In experiments on MoPt2Si3 (Pmc21), a = 3.484, b = 9.151, c = 5.482 Å (293 K, diffraction, on the paper's own axes). Calculations on orthorhombic MoPt2Si3 (Pmc21, #26) (biaxially strained by -1% in the (001) plane) with DFT-PBEsol yield an a-axis length of 3.453 Å, a lattice parameter b of 9.053 Å, a length of lattice vector c of 5.505 Å, a density ρ of 11.01 g/cm3, a mean nearest-neighbour distance of 2.427 Å and a minimum distance from Mo to its nearest neighbors of 2.502 Å.
With DFT-PBE, we obtain for orthorhombic LaAlRu (Imma, #74) (biaxially strained by +0.75% in the (001) plane) a mean density of states in a window of roughly ±0.2 eV centred on EF of 0.657 states/eV per atom, a strain energy per atom of 0.668 meV atom⁻¹ and an average in-plane stress (tensile positive) of 0.833 GPa.